BaLaTe$_{2}$ (space group R$\bar{3}$m)
functional: vdW-DF-cx
Debye temperature Θ$_{D}$ from the average sound velocity: 196.7 K

ScTiNO$_{2}$ (space group I2$_{1}$2$_{1}$2$_{1}$)
functional: HSE
calculated energy band gap: 2.5 eV

LiIrS$_{2}$ (space group R$\bar{3}$m)
functional: r²SCAN
calculated minimum direct band gap: 1.442 eV

Ba$_{2}$OsInO$_{6}$ (space group Fm$\bar{3}$m)
functional: HSE
remark: not the ground state
highest spin moment of any atom: 1.663 Bohr magnetons

In4GaAs5 (space group Imm2)
functional: HSE12s
calculated energy band gap: 0.6 eV
lab value: In0.8Ga0.2As (alloy, zinc blende, F-43m): band gap 0.52 eV (film, 300 K, photoluminescence)

YGe$_{2}$ (space group I4/mmm)
functional: HSE
lowest optical phonon frequency at Γ (imaginary shown as negative): 108.4 cm⁻¹

WPt$_{2}$Ni (space group Pmmm)
functional: PBEsol+DMFT
calculated energy band gap: 0.0 eV

Ba2SiO4 (space group I4/mmm)
functional: r²SCAN
average volume per atom: 14 A^3/atom
lab value: Ba2SiO4 (Pnma): volume 15.84 Å³/atom (diffraction)

ordered Hg$_{0.4}$Mg$_{0.6}$S (space group R3m)
functional: HSE
average volume per atom: 24 A^3/atom

CsAuSe$_{3}$ (space group C2/c), +1.2% shear, axes [001] and [010]
functional: HSE
calculated minimum direct band gap: 1.818 eV

Ag$_{2}$Cu (space group I4/mmm)
functional: HSE
remark: without LO-TO splitting
highest optical phonon frequency at Γ: 171 cm⁻¹

CaTlO$_{6}$I (space group P312)
functional: SevenNet-0+D3(BJ) (machine-learned potential)
formation energy from the elements: -1.3 eV atom⁻¹